DFT results

1. K2TaWO6 (Fm-3m): DFT (r2SCAN) optical transmission window width above the lowest-energy plasmon 2.01 eV, energy width of the hyperbolic regime 0.00 eV, chroma C* 40, lightness index L* 19, a* value 34, b* -22
2. nevskite (BiSe) (P-3m1): hybrid DFT (HSE06) theoretical bandgap energy 0.00 eV
3. ordered GeTe0.5Se0.5 (R3m), wavelength: 1280, thickness: 2500, diameter: 30, bias: 5, gap: HSE06, bands: semilocal: AMSET (on r²SCAN's bands) electron mobility in the photodiode 300.0 cm2/V·s, hole drift mobility in the photodiode 173.7 cm2/V·s
4. NdScTe6 (Pmmn): r²SCAN+rVV10 energy width of the hyperbolic regime 1.65 eV, chroma C* 6, lightness index L* 73, a* value 5, b* 4, lowest principal plasma energy 0.50 eV
5. NaBiSe2 (P41212): r²SCAN+rVV10 shear modulus 21 GPa, modulus of elasticity 51 GPa
6. AuAlTe2 (Ibam), temperature: 900, bands: hse06, carriers: electrons, doping: 19: strained cells' levels (r²SCAN, without spin-orbit coupling) conduction-band deformation potential 0.6 eV
7. CsTl3Sn4S6 (P21), temperature: 300: r²SCAN+rVV10 r2SCAN Boltzmann-transport lattice thermal conductivity κl along the best-conducting direction at 300 K 0.55 W m⁻¹ K⁻¹, lattice contribution to the thermal conductivity at 300 K (directional average, single isotope per element, r2SCAN + BTE) 0.38 W m⁻¹ K⁻¹, four-phonon scattering rate of heat-carrying phonons normalized to their total rate at 300 K (Boltzmann equation, r2SCAN functional) 14.7 %, r2SCAN BTE mean free path Λ50 at 50% thermal conductivity accumulation at 300 K 8.4 nm, aa component of the lattice thermal conductivity tensor at 300 K (BTE with r2SCAN force constants) 0.33 W m⁻¹ K⁻¹, component of the lattice thermal conductivity tensor along b at 300 K (DFT-r2SCAN, BTE) 0.28 W m⁻¹ K⁻¹
8. Ba12Hf6Zr5TiO36 (P-3m1): DFT (r2SCAN) shear modulus 106 GPa, modulus of elasticity 262 GPa
9. Ba2NiUO6 (Fm-3m): r²SCAN+U (remark: without LO-TO splitting) highest-frequency Γ mode without LO–TO splitting 739 1/cm; vs lab value: highest zone-centre phonon 743 cm⁻¹ (powder, Raman)
10. Sc2V11Ni3 (P4/mmm): DFT (PBEsol) net spin moment 0.00 μB per atom
11. MgCuSn (F-43m), wavelength: 800, thickness: 10: DFT (PBEsol) absolute reflectance anisotropy between polarizations at 800 nm 0 points
12. TcAlSi (P4/nmm): DFT (r2SCAN) average volume per atom 13.4 Å3/atom
13. Pt2Cu5Ge (Pbam): time-dependent r²SCAN position of the main maximum of −Im(1/ε) in TD-DFT 25.5 eV
14. Sc12Ti5N18 (P-1): DFT (r2SCAN) net spin moment 0.00 μB per atom
15. ordered K0.5Na0.5LiMgSiS4 (Pca21): r²SCAN+rVV10 net spin moment 0.00 μB per atom
16. Ga3AsS3 (Pmn21): DD-RSH-CAM with spin-orbit coupling theoretical bandgap energy 2.36 eV